Simulation summary

formula; symmetry; method; volume [Å³/atom]; lab value
Ti3H5Se8; P-1; r²SCAN+D4; 20.0; -
LiMn2FeO6; R3; DFT-HSE06; 9.1; -
Fe2Mn; I4/mmm; DFT-r2SCAN; 12.2; -
Al7Ag2Y3; R-3m; DFT-r2SCAN; 19.4; -
Zn3Pd4I; I4/mmm; r²SCAN+rVV10; 17.2; -
Rh2P; Fm-3m; DFT-PBEsol; 13.7; volume 13.90 Å³/atom (diffraction)
ZrHfB2; R3m; DFT-r2SCAN; 13.6; -
Y6C2I7; C2/m; r²SCAN+rVV10; 29.3; -
Bi2TlKS4; P2/m; r²SCAN+rVV10; 26.8; -
GaAu3Sb2; P-62m; r²SCAN+rVV10; 21.9; -
AlPaMoO7; R3m; DFT-r2SCAN; 22.4; -
MgLi2F4; P4122; DFT-r2SCAN; 10.0; -